Calculated properties

Crystal	Space group	System	Method	Mean atomic volume [Å3/atom]	experiment
Ba2InPO6	Fm-3m	+2.25% biaxial strain in the (001) plane	HSE06	12.6	-
TiNb3	Fm-3m	-	TPSS	17.6	-
moganite (silica)	-	biaxial ε_∥ = +1.5%, (100) plane	r2SCAN+rVV10	12.5	unstrained SiO2 (C2/c): volume 12.67 Å³/atom (298 K, diffraction)
YScIn2N4	C2/m	-	r2SCAN+rVV10	12.7	-